DFT results

Q: What does GFN1-xTB (tight binding) give for wurtzite GaN [P63mc]?
A: The elastic constant C44 is 42.47 GPa, the Poisson's ratio (Hill average) is 0.271, the Vickers hardness (empirical estimate) is 7.990 GPa, the longitudinal speed of sound in a polycrystal is 5.599 km/s, the transverse speed of sound in a polycrystal is 3.140 km/s and the elastic Debye temperature is 443.0 K.
Experiment gives it a C44 of 105 GPa (298 K), a Poisson's ratio of 0.255 (isotropic average of measured elastic constants), a Vickers hardness of 12 GPa, a longitudinal speed of sound of 7.8 km/s (from the single-crystal elastic constants), a transverse speed of sound of 4.44 km/s (from the single-crystal elastic constants) and a Debye temperature of 608 K.

Task: estimate the MACE-MPA-0 (machine-learned potential) result for ordered In0.5Ga0.5As0.25Sb0.75 [R3m].
Answer: elastic constant C44 18.14 GPa